Computed values

The (001) facet of orthorhombic PtSi (11.8 Å thick layer) was studied in PBE, where its work function equals 4.76 eV. Experimentally, PtSi (Pnma) has a work function of 5.4 eV (approximate mid-value of reported values).

Within PBE, a (010) slab of InSn (around 10 Å thick, {110} surface in the parent cubic setting, substitutional Cd on the outermost In sites) (remark: doubtful) is found to have a density of states within about 0.2 eV of the Fermi level of 0.499 states/eV per atom.

Within PBE, Sn substituting for Sb in half-Heusler ZrCoSb [F-43m] (1 in 8) (remark: doubtful: it includes the strain energy of another functional's geometry) is found to have a substitution energy of 0.99 eV.

The (110) surface of HfSiO4 [I41/amd] (9.4 Å film) was studied in PBE, where its ionization potential equals 7.87 eV.

A (001) slab of Sc$_2$InN$_3$ (around 10 Å thick, {110} surface in the parent cubic setting, substitutional Al on the outermost Sc sites) was studied in PBEsol, where its ionization potential equals 4.86 eV.

Within SCAN, BP [P6$_3$/mmc] is found to have a calculated smallest direct gap of 0.366 eV. In the lab, BP (F-43m) shows a smallest direct gap of 4.25 eV (film, photo- and electroreflectance).

Within PBE, the (110) facet of MgTiCu$_2$ [P4/mmm] (6.6 Å thick layer) (remark: doubtful) is found to have a spin polarisation near the Fermi level of 18.65 %.

The Cd$_{\mathrm{Sn}}$ defect in Cu$_2$SnBi [P-6m2] (1 out of 8) was studied in PBE, where its density of states within about 0.4 eV of the Fermi level equals 0.407 states/eV per atom.

N substituting for O (next to 2 Zr) in Ba2ZrSnO6 [P4/mmm] (1 in 24) was studied in LDA, where its net spin moment of the cell equals 1 μB and its largest spin moment on one atom equals 0.603 μB.

The (010) facet of BiSb$_3$Se$_2$Te$_4$ [Cm] (6.3 Å thick layer) was studied in PBE, where its mean distance to the nearest neighbour equals 2.760 Å, its distance between the film's outermost nuclei equals 7.761 Å and its shortest distance between two atoms equals 2.484 Å.

Within PBE+D4, GaAl$_3$PAs$_3$ [Amm2] is found to have a calculated band gap of 1.36 eV.

The (11-20) surface of Ba2N [R-3m] (8.1 Å film) was studied in r²SCAN+D3(BJ)+SOC, where its calculated band gap equals 0.00 eV. As measured, bulk Ba2N (R-3m) has a band gap of 0 eV (metallic, no gap).

Within PBEsol, Zr$_3$TiGe$_4$Si$_4$ [C222] is found to have a formation energy of -0.62 eV/atom.

Within PBE, the Ga$_{\mathrm{Fe}}$ defect in FeCoNi [I4mm] (1 out of 9) is found to have a substitution energy of -0.57 eV.

The (11-20) facet of rhombohedral Al$_4$C$_3$ [R-3m] (5.0 Å thick layer) was studied in BLYP, where its ionization potential equals 4.18 eV.

The In$_{\mathrm{Sn}}$ defect (next to 4 Ge) in ordered Sn$_{0.5}$Ge$_{0.25}$Si$_{0.25}$ [P3m1] (1 out of 16) was studied in PBEsol, where its density of states within about 0.4 eV of the Fermi level equals 0.155 states/eV per atom.

The (100) facet of ordered GaP$_{0.4}$As$_{0.6}$ [Imm2] (5.9 Å thick layer) was studied in MACE-MPA-0 (machine-learned potential), where its surface energy equals 0.64 J/m2.

Se substituting for S (6-fold site) in a sheet of GeBi2S2Te2 (1 in 8) was studied in PBE (remark: doubtful: it includes the strain energy of another functional's geometry), where its substitution energy equals 0.00 eV.

The (100) facet of PtCu$_2$ [I4/mmm] (6.9 Å thick layer) was studied in r2SCAN, where its mean distance to the nearest neighbour equals 2.477 Å, its distance between the film's outermost nuclei equals 5.508 Å and its shortest distance between two atoms equals 2.386 Å.

The F$_{\mathrm{O}}$ defect (site 3 of 3) in ordered Mg$_{0.8}$Zn$_{0.2}$O [R-3m] (dopant: F, 20%) was studied in PBEsol, where its lattice constant a equals 2.974 Å and its mean distance from the doped site to its 6 nearest neighbours equals 2.378 Å.

A neutral P-on-In antisite in NaSrIn3P4 [P-43m] (36-atom cell) was studied in PBE, where its mean outward shift of the defect site's first shell of neighbours equals -0.260 Å and its largest shift of a host atom equals 0.262 Å.

Within MACE-MPA-0 (machine-learned potential), MoO3 [P4/nmm] is found to have a highest zone-centre vibration of the computed cell of 1011 cm⁻¹.

A 2D slab of gray As (N = 2 layers) was studied in LDA, where its cleavage energy equals 0.64 J/m2.

The Si$_{\mathrm{Bi}}$ defect in a sheet of Bi$_2$Te$_3$ (dopant: Si, 25%) was studied in PBEsol, where its height between the outermost atoms equals 7.487 Å, its mean distance from the doped site to its 6 nearest neighbours equals 2.854 Å and its change in area per atom equals -6.080 %.